DFT results

compound & symmetry & system & functional & remark & result & experimental value \\
\hline
Ga2AlAs2Sb & Imm2 & -2.25% uniaxial strain along [100] & GW (G0W0@PBE) & - & computed smallest direct gap 1.103 eV & - \\
Mg$_4$HfSiO$_8$ & #216 & - & LDA & - & computed smallest direct gap 4.381 eV & - \\
Co2AlPb2 & P-3m1 & +2% biaxial strain in the (0001) plane & LDA & - & density of states within about 0.2 eV of the Fermi level 0.849 states/eV per atom; energy relative to the unstrained cell 6.241 meV/atom; mean in-plane stress, positive in tension 2.914 GPa & - \\
Sr2TiSnO6 & I4/m & +0.8% uniaxial strain along [100] & RPBE & - & computed band gap 3.08 eV & - \\
FeSb$_2$F$_{12}$ & #122 & - & PBE+U & - & largest spin moment on one atom 3.810 μB & - \\
InGaAlAs$_3$ & #25 & - & PBEsol & - & volume 24.6 Å³/atom & - \\
SbBO3 & P21/m & - & MACE-MPA-0 (machine-learned potential) & - & lowest optical phonon at the zone centre (negative if imaginary) -76.94 cm⁻¹ & - \\
CdZnSn$_2$O$_6$ & #146 & +1% (0001) biaxial strain & SevenNet-0 (machine-learned potential) & - & volume 12.8 Å³/atom & - \\
Pb3SnHf2O9 & P4/mmm & - & PBEsol & - & volume 13.8 Å³/atom & - \\
InMnO$_3$ & #194 & -1.6% (0001) biaxial strain & PBE+U & not the ground state & density of states within about 0.2 eV of the Fermi level 0.085 states/eV per atom; spin polarisation near the Fermi level 100 %; largest spin moment on one atom 3.489 μB; energy relative to the unstrained cell 5.543 meV/atom; mean in-plane stress, positive in tension -4.609 GPa & unstrained InMnO3 (hexagonal manganite, P63cm): ordered moment 3.25 μB (for Mn, 1.5 K, neutron powder diffraction) \\
ordered Mg$_{0.75}$Cd$_{0.25}$O & #221 & +2% (001) biaxial strain & r2SCAN & - & volume 10.9 Å³/atom & - \\
ZrSSe & - & 2D sheet & LDA & doubtful: it includes the strain energy of another functional's geometry & formation energy -1.46 eV/atom & - \\
Cs$_2$AuCuO$_2$ & #12 & - & PBE & doubtful & electron effective mass 1.13 m_e & - \\
SrCaFe$_2$Bi$_4$ & #99 & - & SevenNet-0 (machine-learned potential) & not the ground state & volume 27.0 Å³/atom & - \\
Hf$_2$ZrTiO$_8$ & #111 & +2.4% (001) biaxial strain & r2SCAN & doubtful & hole mass (harmonic mean over directions) 2.535 m_e; energy relative to the unstrained cell 16.59 meV/atom & - \\
Sc$_3$Al$_2$InN$_6$ & #2 & P$\bar{1}$ atomic arrangement with 36% mixed pairs & r2SCAN & - & volume 10.7 Å³/atom & - \\
TaC & P63/mmc & - & PBE & - & volume 13.2 Å³/atom & TaC (Fm-3m): volume 11.04 Å³/atom (diffraction) \\
W2SSe3 & P-6m2 & - & HSE06@PBE & - & computed smallest direct gap 1.534 eV & - \\
A-type Sc$_2$O$_3$ & - & - & rigid-ion Morse (force field) & - & volume 11.7 Å³/atom & Sc2O3 (Ia-3): volume 11.92 Å³/atom (diffraction) \\
SnHf3C2Ge2 & P3m1 & - & PET-OMat-S (machine-learned potential) & without LO-TO splitting & highest zone-center phonon 664 cm-1 & - \\
CuPt-ordered In$_{0.5}$Ga$_{0.5}$P & - & uniaxial strain ε = +1.5% along [0001] & HSE06@PBE & - & computed band gap 1.39 eV & unstrained In0.5Ga0.5P (CuPt-ordered, R3m): band gap 1.85 eV (298 K, ordered alloy, smallest gap observed) \\
Ba2ZrSnO6 & P4/mmm & - & PBE & - & hole mass (harmonic mean over directions) 1.243 m_e & - \\
Ga6NP5 & C222 & -1.2% biaxial strain in the (001) plane & PW91 & - & hole mass (harmonic mean over directions) 0.198 m_e & - \\
HfTiVN$_3$ & #164 & P$\bar{3}$m1 atomic arrangement with 33% mixed pairs & PET-MAD-S 1.6 (machine-learned potential) & - & shear modulus (Hill average) 141.3 GPa; Young's modulus (Hill average) 358.2 GPa; highest zone-centre vibration of the computed cell 609.5 cm⁻¹; energy relative to the P3m1 order 7.009 meV/atom; Poisson's ratio (Hill average) 0.267; longitudinal speed of sound in a polycrystal 7.082 km/s & - \\
ordered FeGa$_{0.5}$Al$_{0.5}$ & #123 & - & MACE-MPA-0 (machine-learned potential) & - & volume 12.1 Å³/atom & - \\
rock-salt MgS & Fm-3m & -2% biaxial strain in the (001) plane & PBEsol & - & hole mass (harmonic mean over directions) 0.474 m_e; energy relative to the unstrained cell 8.196 meV/atom; mean in-plane stress, positive in tension -3.929 GPa & - \\
Mg$_3$Tm & #221 & - & PBEsol & - & computed band gap 0.00 eV & - \\
Sr$_2$ZrTiO$_6$ & #123 & under an applied pressure of 3 GPa & PBE & doubtful & hole mass (harmonic mean over directions) 1.288 m_e & - \\
SrV$_2$P$_2$O$_{10}$ & #43 & - & r2SCAN & - & largest spin moment on one atom 1.100 μB & ordered moment 0.9 μB (powder, for V, 1.8 K, saturation magnetization per V) \\
BaCoFeAs$_2$ & #119 & +1% (001) biaxial strain & PBE+SOC & - & density of states within about 0.2 eV of the Fermi level 0.572 states/eV per atom & - \\
ordered HgSe$_{0.5}$Te$_{0.5}$ & #156 & - & PBEsol+U & - & volume 31.7 Å³/atom & - \\
Ba$_2$ZrTiO$_6$ & #123 & - & PBE & - & electron effective mass 0.64 m_e & - \\